DFT results

DFT-PBE predicts that WMo3S2Te6 [Imm2] (-0.75% uniaxial strain along [100]) has a calculated VBM–CBM gap of 0.44 eV.

DFT-HSE06 gives tetragonal SnTiO₃ a calculated VBM–CBM gap of 1.99 eV. When SnTiO3 (R-3) is measured, the band gap is 1.82 eV (powder, diffuse reflectance).